Simulation summary

formula  space group  experiment  theory  remark  top zone-centre optical mode [1/cm]
ZrSiS  P4/nmm  highest zone-centre phonon 347 cm⁻¹ (tetragonal PbFCl-type, single crystal, 300 K, Raman spectroscopy)  DFT (r2SCAN)  without LO-TO splitting  344